ordered Pd₃Se₀.₅S₀.₅ [No. 38]
functional: GGA-PBEsol
volume per atom: 15.6 Å^3/atom

CuSbSTe [No. 12]
functional: rev-vdW-DF2
volume per atom: 24.5 Å^3/atom

orthorhombic bismuth manganese trioxide
functional: r²SCAN
volume per atom: 11.9 Å^3/atom

ScHfRh₆ [No. 123]
functional: r²SCAN
volume per atom: 14.9 Å^3/atom

cadmium silicon diphosphide chalcopyrite
functional: HSE
volume per atom: 21.2 Å^3/atom

V₅CuSi₂ [No. 115]
functional: GGA-PBEsol
volume per atom: 12.4 Å^3/atom

Ca₂PbBr₆ [No. 12]
functional: HSE06+D3
volume per atom: 35.0 Å^3/atom

SmCuSi [No. 194]
functional: r²SCAN
volume per atom: 20.6 Å^3/atom
experiment: volume = 19.39 Å³/atom (diffraction)

W₃Nb₃Pt₂ [No. 115]
functional: GGA-PBEsol
volume per atom: 16.1 Å^3/atom

Fe4Ir4Mn4Al3Ga [P-43m]
functional: DFT-LDA
remark: doubtful
volume per atom: 11.9 Å^3/atom

LaGaAl3 [I4mm]
functional: r²SCAN
volume per atom: 20.7 Å^3/atom

UNi₂ [No. 194]
functional: SevenNet-0 (machine-learned potential)
volume per atom: 14.3 Å^3/atom
experiment: volume = 14.69 Å³/atom (diffraction)